ErNiSb (F-43m): calculated and measured properties

Lattice constant a: calculated: PBE 6.363 Å | measured: 6.267 Å (polycrystal, powder X-ray diffraction)
Volume: calculated: PBE 21.47 Å³/atom; PET-OMat-S (machine-learned potential) 20.92 Å³/atom | measured: 20.55 Å³/atom (diffraction)